Computed values

Task: estimate the HSE result for α-CaZn2(PO4)2.
Answer: volume 12.9 Å³ per atom

Q: What does r2SCAN+rVV10 give for SrYScTe4 [Pnma]?
A: The volume is 32.4 Å³ per atom.

Task: estimate the vdW-DF3-opt2 result for NbTeSe [R3m].
Answer: volume 24.0 Å³ per atom

Q: What does r2SCAN+rVV10 give for Rb2Sn2O3 [Pnma]?
A: The volume is 24.4 Å³ per atom.
Experiment gives Rb2Sn2O3 (R-3m) a volume of 23.07 Å³/atom (diffraction).